We ran MACE-MPA-0 (machine-learned potential) on Pd3Al5 (space group Pmmm) and found that its polycrystalline shear modulus in the Voigt-Reuss-Hill approximation is 27.88 GPa, its Young's modulus E in the Hill approximation is 78.14 GPa, its Poisson's ratio (Hill) is 0.401, its polycrystalline longitudinal sound velocity is 5.126 km s⁻¹, its isotropic aggregate V_S is 2.082 km s⁻¹ and its θ_D from the mean sound velocity is 286.8 K.
When Ti2Fe3Al (space group P4/mmm) (+3% [001] uniaxial strain) is calculated with WC, the mean density of states in a window of roughly ±0.2 eV centred on E_F is 0.955 states/eV per atom, the strain energy is 9.348 meV per atom and the uniaxial stress (tension positive) is 8.313 GPa.
We ran r²SCAN on Cu2InBSe4 (space group C2) and found that its lowest photon energy hν with α ≥ 10 μm⁻¹ is 1.936 eV, its optical reflectance for 589 nm light is 36.37 %, its n(589 nm) is 3.796, its 589 nm extinction coefficient is 0.927, its n(193 nm) is 2.102 and its 193 nm extinction coefficient is 1.887.
We ran HISS on PtCo3Al4 (space group Im-3m) (remark: doubtful) and found that its atomic volume is 12.7 Å³/atom.
When LaCoSi (space group P4/nmm) is calculated with WC, the mean density of states in a window of roughly ±0.2 eV centred on E_F is 0.509 states/eV per atom, the spin polarization near the Fermi level is 38.09 % and the maximum atom-resolved spin moment is 0.364 μB.
When SmCo2P2 (space group I4/mmm) is calculated with r²SCAN+SOC, the total magnetic moment per atom is 1.41 μB/atom.
When BaSrCo4O8 (space group P-3) (-1.5% [0001] uniaxial strain) is calculated with GGA-PBEsol, the total magnetic moment per atom is 0.00 μB/atom.
When Ca2Fe2N3 (space group C2/m) (-2.4% [010] uniaxial strain) is calculated with PET-OMat-S (machine-learned potential), the atomic volume is 12.6 Å³/atom.
We ran HSE06 on Li2SnGeSe4 (space group Cm) (remark: doubtful) and found that its hole effective mass (harmonic mean over directions) is 0.415 mₑ.
When Tl2TiFCl4 (space group P4/mmm) is calculated with LDA, the total magnetic moment per atom is 0.12 μB/atom.
We ran r²SCAN on TiV5 (space group P-3m1) and found that its theoretical density is 6.029 g/cc, its average nearest-neighbor distance ⟨d_NN⟩ is 2.581 Å, its cell length a is 4.238 Å, its c-axis length is 5.358 Å and its average distance from the Ti site to its 8 nearest neighbors is 2.656 Å.
When Bi2Ge3O9 (space group P63/m) ((11-20) biaxial strain, ε = -3.6%) is calculated with rev-vdW-DF2, the hole effective mass (harmonic mean over directions) is 1.248 mₑ, the strain energy is 16.52 meV per atom and the average in-plane stress (tensile positive) is -4.944 GPa.
We ran GGA-PBEsol on AcCuTeO6 (space group P312) (remark: doubtful) and found that its hole effective mass (harmonic mean over directions) is 4.478 mₑ.
We ran GGA-PBEsol on Pb2HgS3 (space group Immm) and found that its heat of formation is -0.37 eV per atom.
We ran PET-OMat-S (machine-learned potential) on TiAg4Cu5 (space group P3m1) and found that its elastic modulus C44 is 26.88 GPa, its Poisson's ratio (Hill) is 0.387, its polycrystalline longitudinal sound velocity is 4.050 km s⁻¹, its isotropic aggregate V_S is 1.738 km s⁻¹ and its θ_D from the mean sound velocity is 237.6 K.
We ran PET-OMat-S (machine-learned potential) on MgMnRu4Ga2 (space group P4/mmm) and found that its incompressibility is 187 GPa.
We ran vdW-DF-cx on tetragonal CHN (space group I4mm) (under 2 GPa pressure) and found that its atomic volume is 10.7 Å³/atom.
We ran r²SCAN on Ru4CoPtAl6 (space group P4/mmm) (-0.5% biaxial strain in the (001) plane) and found that its mean density of states in a window of roughly ±0.4 eV centred on E_F is 0.548 states/eV per atom, its strain energy is 0.796 meV per atom and its average in-plane stress (tensile positive) is -1.871 GPa.
We ran BEEF-vdW on IrNi3Cu6Al2 (space group P3m1) and found that its mean density of states in a window of roughly ±0.4 eV centred on E_F is 0.567 states/eV per atom.
We ran LDA on Mg2Sc2Pt3 (space group R-3m) and found that its mean density of states in a window of roughly ±0.2 eV centred on E_F is 0.542 states/eV per atom.
When Nb3MoSe2Te6 (space group P3m1) (-0.5% uniaxial strain along [1-100]) is calculated with r²SCAN+rVV10, the mean density of states in a window of roughly ±0.4 eV centred on E_F is 0.642 states/eV per atom, the strain energy is 0.233 meV per atom and the uniaxial stress (tension positive) is -0.496 GPa.
We ran HSE06@PBE on In3Ga3P5As (space group P3m1) (+1% [1-100] uniaxial strain) and found that its calculated bandgap energy is 1.26 eV.
We ran GGA-PBEsol on Nb2AlC (space group P63/mmc) (at the lattice parameters of Zr2AlC) and found that its elastic modulus C33 is 140.3 GPa, its elastic modulus C44 is 79.47 GPa, its Poisson's ratio (Hill) is 0.101, its polycrystalline longitudinal sound velocity is 5.621 km s⁻¹, its isotropic aggregate V_S is 3.745 km s⁻¹ and its θ_D from the mean sound velocity is 474.1 K. As measured, unstrained Nb2AlC (P63/mmc) has a Poisson's ratio of 0.21 (polycrystal, ultrasonic speeds of sound), a longitudinal speed of sound of 7.125 km/s (polycrystal, ultrasonic speeds of sound), a transverse speed of sound of 4.306 km/s (polycrystal, ultrasonic speeds of sound) and a Debye temperature of 577 K (polycrystal, from elastic constants, ultrasonic speeds of sound).
We ran r²SCAN+D3(BJ) on TiZr2Se3Te2S (space group Cm) and found that its average distance from the Ti site to its 6 nearest neighbors is 2.655 Å.